First-principles data

Formula & Symmetry & Case & Method & Remark & Result & measured \\
\hline
C4N4O4Ge & P2_1/c, no. 14 & on the lattice of C4N4O4Si & B3LYP & - & calculated minimum direct energy gap 7.109 eV & - \\
C4H6N6O3 & C2/c, no. 15 & +1.2% biaxial strain in the (001) plane & HISS & - & calculated minimum direct energy gap 4.052 eV & - \\
η-UO3 & - & +5.4% shear strain between [100] and [010] & HSE06 hybrid DFT & - & calculated minimum direct energy gap 3.839 eV & unstrained UO3 (P21): band gap 2.17 eV (experimental value quoted from Idriss) \\
chalcopyrite CdGeP2 & - & +3% biaxial strain in the (001) plane & HSE06 hybrid DFT & - & calculated minimum direct energy gap 1.452 eV; strain-induced change in total energy 11.83 meV per atom; mean in-plane stress σ∥ (positive = tensile) 2.760 GPa & CdGeP2 (chalcopyrite, I-42d): band gap 1.72 eV (300 K, direct, undoped) \\
Sb2Te3 & P-3m1, no. 164 & +1% uniaxial strain along [1-100] & HSE06+D3 & - & calculated minimum direct energy gap 0.584 eV; strain-induced change in total energy 0.551 meV per atom; uniaxial normal stress (compression negative) 0.544 GPa & - \\
zinc-blende MgSe & - & +3% biaxial strain in the (001) plane & DFT (PBEsol) & - & calculated minimum direct energy gap 2.337 eV & unstrained MgSe (zinc blende, F-43m): band gap 4.05 eV (300 K) \\
ordered ZnSe0.2Te0.8 & Cm, no. 8 & +3% uniaxial strain along [001], other dimensions held & GW (G0W0@r²SCAN) & - & calculated minimum direct energy gap 2.116 eV & - \\
BaAuBiSe3 & P2_1/m, no. 11 & - & TM & - & calculated minimum direct energy gap 0.810 eV & - \\
VNO2F6 & Cmmm, no. 65 & at 0.5 GPa & HSE06+D3 & - & calculated minimum direct energy gap 5.126 eV & - \\
CsAuSe2 & P4/mbm, no. 127 & at 1 GPa & GW (G0W0@r²SCAN) & - & calculated minimum direct energy gap 2.563 eV & - \\
HfPt2Se6 & C2/m, no. 12 & on the lattice of TiPt2Se6 & HSE06+D3(BJ) & - & calculated minimum direct energy gap 1.016 eV & - \\
MgCd2Hg2Te5 & R3m & - & EV93 & - & calculated minimum direct energy gap 0.520 eV & - \\
C7H6ClNO4S & P-1, no. 2 & - & HSE06+D3(BJ) & - & calculated minimum direct energy gap 3.708 eV & - \\
Y4H11F & Cm, no. 8 & - & N12-SX & - & calculated minimum direct energy gap 2.468 eV & - \\
Ga2B4As3Sb3 & P3m1 & - & HSE06 hybrid DFT & - & calculated minimum direct energy gap 0.931 eV; harmonic mean of the directional hole effective masses 0.218 m0 & - \\
Cd3HgSe4 & R3m & - & DD-PBE0 & - & calculated minimum direct energy gap 0.690 eV & - \\
BaTiPb2O6 & P4mm, no. 99 & - & HSE06 hybrid DFT & - & calculated minimum direct energy gap 2.388 eV & - \\
C & P43212 & - & HSE06 hybrid DFT & - & calculated minimum direct energy gap 6.882 eV & C (diamond, Fd-3m): smallest direct gap 7.4 eV (single crystal, 300 K, type IIa, optical) \\
Cd2As3I & C2/c, no. 15 & - & HSE06@PBE & - & calculated minimum direct energy gap 1.728 eV & - \\
Ca4ZnO5 & I4, no. 79 & - & r2SCAN meta-GGA & - & calculated minimum direct energy gap 3.876 eV & - \\
Ag3HfF7 & Cm, no. 8 & - & M06 & - & calculated minimum direct energy gap 4.076 eV & - \\
ordered Sr0.5Ca0.5SnO3 & P4/mmm, no. 123 & on the lattice of BaCaSn2O6 & PBEsol+D3 & - & calculated minimum direct energy gap 1.487 eV & - \\
AgCN & R3m, no. 160 & -0.5% biaxial strain in the (11-20) plane & HSE06+D3 & - & calculated minimum direct energy gap 5.174 eV; harmonic mean of the directional hole effective masses 1.516 m0; strain-induced change in total energy 0.667 meV per atom; mean in-plane stress σ∥ (positive = tensile) -0.968 GPa & - \\
NaZnP & P-6m2 & - & r²SCAN0+SOC & - & calculated minimum direct energy gap 2.558 eV & - \\
ZnH12TeO9 & R3, no. 146 & - & HSE06 hybrid DFT & - & calculated minimum direct energy gap 5.971 eV & - \\
Li3AgY4Se8 & P-3m1, no. 164 & - & HSE06 hybrid DFT & - & calculated minimum direct energy gap 1.940 eV & - \\
CuAu-ordered InGaP2 & P-4m2 & - & DFT-LDA & - & calculated minimum direct energy gap 0.930 eV & Ga0.5In0.5P (alloy, F-43m): band gap 1.9 eV (298 K, direct, random alloy (disordered Ga/In)) \\
Ag2ZnGeSe2Te2 & C2 & - & optB86b-vdW & doubtful: the gap is so narrow that the bands may be crossed or inverted & calculated minimum direct energy gap 0.045 eV & - \\
ordered Sn0.5Ge0.5Se0.5Te0.5 & R3m, no. 160 & +3% uniaxial strain along [0001] & HSE06 hybrid DFT & - & calculated minimum direct energy gap 0.634 eV & - \\
Mg2LuSbO6 & R3, no. 146 & on the lattice of Mg2ScSbO6 & HSE06 hybrid DFT & - & calculated minimum direct energy gap 5.715 eV; harmonic mean of the directional hole effective masses 2.655 m0 & - \\
ordered Si0.5Ge1.5N2O & P1, no. 1 & +1.5% biaxial strain in the (001) plane & GW (G0W0@HSE06) & - & calculated minimum direct energy gap 5.865 eV & - \\
Tl2SeCl4Br2 & I4/mmm, no. 139 & +3% biaxial strain in the (001) plane & HSE06 hybrid DFT & - & calculated minimum direct energy gap 3.222 eV; strain-induced change in total energy 2.734 meV per atom; mean in-plane stress σ∥ (positive = tensile) 0.510 GPa & - \\